trigonal palladium ditelluride (P3̄m1, no. 164), under biaxial strain of -0.8% in the (0001) plane by MACE-MPA-0 (machine-learned potential) → atomic volume 25.2 Å³ per atom; vs experiment: unstrained PdTe2 (P-3m1): volume 23.90 Å³/atom (113 K, diffraction)